monoclinic BaHgIn (space group C2/m) by r2SCAN → average volume per atom 32.1 Å³/atom
monoclinic HfNb$_{3}$Si$_{2}$Ge$_{2}$ (space group Pm) by r2SCAN → average volume per atom 16.4 Å³/atom
tetragonal Hf$_{2}$MoGa$_{2}$ (space group P4/mbm) by PBEsol → average volume per atom 17.4 Å³/atom
monoclinic MgSn$_{5}$Se$_{6}$ (space group C2/m) by r2SCAN → average volume per atom 26.5 Å³/atom
HfCoGe (space group Pnma), +1.2% biaxial strain in the (001) plane by PBEsol → average volume per atom 14.9 Å³/atom
ZnTe (space group P6422) by r2SCAN → average volume per atom 25.7 Å³/atom; vs measured: ZnTe (F-43m): volume 28.22 Å³/atom (diffraction)
orthorhombic dimanganese nitride (space group Pnnm), (001) in-plane biaxial strain of +2% by PET-OMat-S (machine-learned potential) → average volume per atom 10.1 Å³/atom
tetragonal Pd$_{5}$ZnSb (space group P4/mmm) by PBEsol → average volume per atom 16.1 Å³/atom